| compound | functional | remark | ω_max(Γ) [cm⁻¹] | expt. |
|---|---|---|---|---|
| NaCl-type LiI | rev-vdW-DF2 | without LO-TO splitting | 145 | LiI (Fm-3m): highest zone-centre phonon = 144 cm⁻¹ (film, far-infrared transmission) |